monoclinic Cd₃ZnSSe₃ in Pm, monoclinic / PW91 / calculated E_g 0.62 eV
monoclinic lanthanum scandate in P2₁/m, monoclinic / MACE-MPA-0 (machine-learned potential) / mean atomic volume 16.3 A^3/atom [measured: LaScO3 (Pnma): volume = 13.31 Å³/atom (diffraction)]